monoclinic indium antimonate (InSbO₄) (P2₁/c, #14) by r2SCAN -> bulk modulus 190 GPa
hexagonal zinc telluride (P6₃mc, #186) by r2SCAN+rVV10 -> bulk modulus 52 GPa; vs experiment: ZnTe (F-43m): bulk modulus = 51 GPa